DFT results

Calculations on Mg4HfN4 (space group P-43m) with GW (G0W0 from PBE) yield a computed electronic band gap of 3.39 eV.
Calculations on cubic SrTiO3 (space group Pm-3m) with DFT-HSE06 yield a computed electronic band gap of 3.29 eV. Experiment gives it a band gap of 3.2 eV (bulk).
Calculations on AgAlTe2 (space group R-3m) with DFT-PBEsol yield a computed electronic band gap of 0.00 eV. As measured, AgAlTe2 (chalcopyrite, I-42d) has a band gap of 2.2 eV.
With DFT-PBEsol, we obtain for cubic perovskite IrO$_3$Sr a computed electronic band gap of 0.00 eV. When IrO3Sr (Pnma) is measured, the band gap is 0 eV (a metal, no gap).